Sr5Co2N4 (P4/ncc): calculated and measured properties

Volume
- lab: 21.27 Å³/atom (295 K, diffraction)
- calculated, r²SCAN: 21.05 Å³/atom